DFT results

According to DFT-PBEsol, 4H-zinc(II) sulfide (+1.5% biaxial strain in the (0001) plane) has a lattice constant a of 3.844 Å, a lattice constant c of 12.28 Å, a density of 4.120 g/cm³, a mean distance to the nearest neighbour of 2.328 Å, a shortest distance from Zn to its first shell of neighbours of 2.325 Å and a longest distance from Zn to its first shell of neighbours of 2.341 Å. As measured, unstrained ZnS (4H, P63mc) has a = 3.82, c = 12.48 Å. As measured, unstrained ZnS (wurtzite 2H, P63mc) has a density of 4.084 g/cm³ (X-ray density).
According to DFT-PBE, strontium titanium oxide [P4/mbm] has an energy of formation of -3.4 eV/atom. In the lab, SrTiO3 (cubic, Pm-3m) shows a formation enthalpy of -1670.7 kJ/mol (298 K).
At the vdW-DF-C09 level, CdCl2-type CoCl2 [R-3m] (remark: without LO-TO splitting) shows a top optical phonon of 273 cm-1.
At the DFT-PBE level, rhodium sesquioxide [R-3c] (-1.5% biaxial strain in the (10-10) plane) shows a lattice constant c of 13.83 Å, a density of 7.852 g/cm³, a mean distance to the nearest neighbour of 2.036 Å, a shortest distance from O to its first shell of neighbours of 2.033 Å, a longest distance from O to its first shell of neighbours of 2.086 Å and a strain normal to the (10-10) plane of 1.573 %. When unstrained Rh2O3 (D5_1 type (corundum), R-3c) is measured, a = 5.11, c = 13.83 Å. When unstrained Rh2O3 (hexagonal, R-3c) is measured, the density is 8.2 g/cm³ (298 K).
According to r2SCAN+rVV10, SiGe₂C [P3m1] has an energy of formation of 0.7 eV/atom.
According to PET-OMAD-S+D3(BJ) (machine-learned potential), AgAlSSe [R3m] (-1.5% biaxial strain in the (0001) plane) has a volume of 22 Å³/atom.
According to DFT-PBE, Al₃NO₃ [R-3m] has a calculated smallest direct gap of 4.087 eV.
According to WC, LaRhIn₅ [P4/mmm] has a density of states within about 0.2 eV of the Fermi level of 0.315 states/eV per atom.
According to PET-OMat-S (machine-learned potential), LiCrS₂ [C2/m] has a shear modulus (Hill average) of 37.35 GPa, a Young's modulus (Hill average) of 92.77 GPa, a Poisson's ratio (Hill average) of 0.242, a longitudinal speed of sound in a polycrystal of 5.836 km/s, a transverse speed of sound in a polycrystal of 3.404 km/s and an elastic Debye temperature of 447.5 K.
According to MACE-MPA-0 (machine-learned potential), yttrium monoaluminate [R32] (+2.4% uniaxial strain along [1-100]) has a volume of 12 Å³/atom. In experiments on unstrained YAlO3 (P63/mmc), the volume is 12.34 Å³/atom (diffraction).
According to DFT-PBE, Ge₅Si₉ [R3m] has a calculated smallest direct gap of 1.080 eV.
At the PET-OMat-S (machine-learned potential) level, Li₄InH₄ [I4/m] shows a bulk modulus of 37 GPa.
At the PET-OMat-S (machine-learned potential) level, Ga₃Al₂Sb₃Bi₂ [R3m] shows an energy of formation of 0.0 eV/atom.
At the DFT-PBE level, HfMoN₂ [P-6m2] (-1.5% biaxial strain in the (0001) plane) (remark: without LO-TO splitting) shows a top optical phonon of 635 cm-1.
At the MACE-MPA-0 (machine-learned potential) level, 4H-SrMnO3 [P63/mmc] (remark: not the ground state) shows an energy relative to the C2221 structure of 7.76 meV/atom.
According to HSE06@PBE, zinc silicon nitride [R3m] has a calculated band gap of 2.1 eV.
According to DFT-PBE, SbB₅P₆ [Amm2] (on the lattice of AlB5P6) has a density of states within about 0.4 eV of the Fermi level of 0.287 states/eV per atom.
According to SevenNet-l3i5 (machine-learned potential), 3C-carborundum has an energy relative to the R3m structure of -1.25 meV/atom.
At the rVV10 level, LaVSe₂Te₂ [P-6m2] shows a density of states within about 0.2 eV of the Fermi level of 0.545 states/eV per atom, a spin polarisation near the Fermi level of 73.67 % and a largest spin moment on one atom of 1.827 μB.
According to DFT-r2SCAN, ordered GeS₀.₃₇₅Se₀.₆₂₅ [C2/m] has a volume of 21 Å³/atom.
According to MACE-MPA-0 (machine-learned potential), Mg₆ZnSe₇ [R-3m] has a lowest optical phonon at the zone centre (negative if imaginary) of 37.02 cm⁻¹.
According to PET-OMat-S+D3(BJ) (machine-learned potential), a sheet of SnSSe has an energy of formation of -0.4 eV/atom.
At the DFT-PBE level, titanium orthosilicate [Pnc2] (-1% biaxial strain in the (001) plane) shows a calculated smallest direct gap of 2.773 eV.
According to DFT-r2SCAN, Nb₂CSi [Pmmn] (on the lattice of Hf2CSi) has a density of states within about 0.2 eV of the Fermi level of 0.492 states/eV per atom.
According to DFT-PBE, a nanosheet of ordered InSe₀.₅S₀.₅ (remark: doubtful) has an electron affinity of 4.5 eV.
At the revPBE level, ordered Sn₀.₅Ge₀.₅Se₀.₂₅Te₀.₇₅ [Cm] shows an energy of formation of -0.2 eV/atom.
At the PBE0 level, ordered Hg₀.₅Zn₀.₅Te [P3m1] shows a calculated smallest direct gap of 1.270 eV.
According to rev-vdW-DF2, IrSe2 [P-3m1] (+1.2% biaxial strain in the (0001) plane) has a volume of 21 Å³/atom. Measurements on unstrained IrSe2 (Pnma) find a volume of 19.35 Å³/atom (diffraction).
At the revPBE+D3(BJ) level, AgCu2Al3O6 [C2/m] (-0.5% biaxial strain in the (001) plane) shows a mean electron mass of 0.62 m_e.
According to HSEsol, GeSi₁₁ [P-4m2] (+2.4% biaxial strain in the (001) plane) (remark: doubtful: the step to a band edge, which was taken from another method's bands, may not hold here) has a calculated band gap of 0.7 eV.
At the PET-OMAD-S (machine-learned potential) level, ordered Ba₀.₅Ca₀.₅Sb₂ [Pm] (-3% biaxial strain in the (100) plane) shows an energy relative to the unstrained cell of 10.64 meV/atom and a mean in-plane stress, positive in tension of -1.844 GPa.
At the DFT-PBEsol level, a nanosheet of SnReS₄ shows a density of states within about 0.2 eV of the Fermi level of 0.194 states/eV per atom.